| crystal | space group | case | functional | atomic volume [Å³/atom] | observed |
|---|---|---|---|---|---|
| ordered Ga0.5Al0.5N | P3m1 | - | DFT-PBEsol | 11 | - |
| Sn2ReTaS8 | Pmm2 | - | r²SCAN+rVV10 | 21 | - |
| W7Mo | P-4m2 | +1.5% uniaxial strain along [110] | EAM (force field) | 17 | - |
| CuO | P42/mmc | (001) biaxial strain, ε = +1.6% | PET-MAD-S 1.6 (machine-learned potential) | 11 | unstrained CuO (C2/c): volume 9.85 Å³/atom (diffraction) |
| HfTiCN | R3m | [0001] axis strained uniaxially by -1.5% | DFT-PBE | 11 | - |
| Ga5VTi | Pmc21 | (010) biaxial strain, ε = -1% | PET-OMAD-S (machine-learned potential) | 15 | - |
| ordered Cd0.75Zn0.25Se | P-43m | - | DFT-PBEsol | 26 | - |
| VBi2AsO8 | I-4 | (110) biaxial strain, ε = +0.8% | PET-OMat-S (machine-learned potential) | 13 | - |
| ordered K0.5Na0.5F | R-3m | - | PBE+D4 | 16 | - |
| AlPO4 | I-4 | -2.25% biaxial strain in the (001) plane | DFT-PBEsol | 15 | unstrained AlPO4 (I-4): volume 12.94 Å³/atom (diffraction) |
| NbBiSr2O6 | I4/m | - | DFT-PBEsol | 15 | - |
| CsAuSe | Cmcm | +2.4% uniaxial strain along [100] | MACE-MPA-0 (machine-learned potential) | 40 | unstrained CsAuSe (Cmcm): volume 35.34 Å³/atom (diffraction) |